First-principles data

NaCl, (1 1 0) surface, slab thickness = 16.1 Å | MS2 | ionisation energy: 6.5 eV [experimental value: NaCl (Fm-3m): ionisation energy 8.54 eV (photoelectric threshold)]
alpha-MgH$_2$ [#136], (0 0 1) surface, slab thickness = 9.0 Å | r2SCAN+D4 | ionisation energy: 5.7 eV
rutile (TiO$_2$), (1 0 0) surface, slab thickness = 11.6 Å | GGA-PBE | ionisation energy: 7.6 eV [experimental value: TiO2 (P42/mnm): ionisation energy 7.57 eV (single crystal, (001) face, UPS work function plus XPS valence-band edge)]
SnCdPbTe$_3$ [#156], (11-20) surface, slab thickness = 6.6 Å | r²SCAN (remark: doubtful: the cell's symmetry or starting geometry may have kept it from a lower structure) | ionisation energy: 4.9 eV
AlIn$_2$As$_3$ [#119], (1 0 0) surface, slab thickness = 10.5 Å | r²SCAN | ionisation energy: 5.2 eV
GaInAsSb [#156], (11-20) surface, slab thickness = 4.4 Å | GGA-PBE | ionisation energy: 5.2 eV
ilmenite-type MgSiO$_3$, (11-20) surface, slab thickness = 7.1 Å | HSE06@PBE | ionisation energy: 8.0 eV
AlGaN$_2$ [#31], (1 0 0) surface, slab thickness = 6.3 Å | PBE+D3(BJ) | ionisation energy: 5.9 eV